formula; space group; case; theory; result; experimental value
ordered AlP0.4As0.6; R3m; -; DFT-PBE; "harmonic average of the effective mass of holes over crystal directions 0.282 mₑ; Voigt–Reuss–Hill shear modulus 42.60 GPa; Hill-averaged Young's modulus 107.0 GPa; C11 137.8 GPa; C12 45.01 GPa"; -
ordered Mg0.625Zn0.375S0.5Se0.5; Cm; -; DFT-r2SCAN; average nearest-neighbor distance at the 4-coordinate Mg site 2.490 Å; -
ordered Ga0.25Al0.75As; Pm; +2.25% [001]/[100] shear strain; GFN1-xTB (tight binding); "strain energy 0.801 meV/atom; shear stress τ 0.513 GPa"; -
KTlIn2C2; P-6m2; -; PET-MAD-S 1.6 (machine-learned potential); C44 15.49 GPa; -
fluorite-type SrF2; -; -; r2SCAN+D3(BJ)-ATM; cell volume per atom 16 Å3/atom; volume 16.26 Å³/atom (diffraction)
ordered AlP0.5As0.5; R3m; -; DFT-r2SCAN; harmonic average of the effective mass of holes over crystal directions 0.307 mₑ; -
ordered W0.5Mo0.5S1.75Se0.25; -; 2D form, +0.5% equibiaxial in-plane strain; DFT-PBEsol; calculated direct gap Eg,dir 1.611 eV; -
Ti2NbN3; P-3m1; (0001) plane strained biaxially by -0.5%; DFT-PBE; "length of lattice vector a 3.021 Å; lattice constant c 7.536 Å; mass density 6.429 g/cc; ⟨dNN⟩ 2.133 Å; minimum first-shell coordination distance d_min of Nb 2.200 Å; longest center-to-vertex distance in the Nb coordination polyhedron 2.200 Å"; -
Al3Ni; Pm-3m; -; PBE+SOC; "average DOS within approximately ±0.2 eV of the Fermi level 0.483 states/eV per atom; mean Fermi velocity ⟨vF⟩ 6.958 10⁵ m/s; Voigt–Reuss–Hill shear modulus 35.85 GPa; Hill-averaged Young's modulus 97.07 GPa; C11 186.7 GPa; C12 72.58 GPa"; Al3Ni (Pnma): Young's modulus 138 GPa (single crystal, whisker, along its axis, median)
CoPt2Ni2Si4; P3m1; +1% strain along the [0001] axis, no transverse cell relaxation; DFT-PBE; calculated band-gap energy 0.0 eV; -
WReS2Se2; P3m1; -; rVV10; average DOS within approximately ±0.4 eV of the Fermi level 0.417 states/eV per atom; -
Li4RuIrO6; C2; (010) plane strained biaxially by +0.8%; DFT-PBE; "largest atomic spin magnetic moment 1.666 μB; strain energy 0.482 meV/atom; mean in-plane stress σ∥ (positive = tensile) 1.419 GPa"; -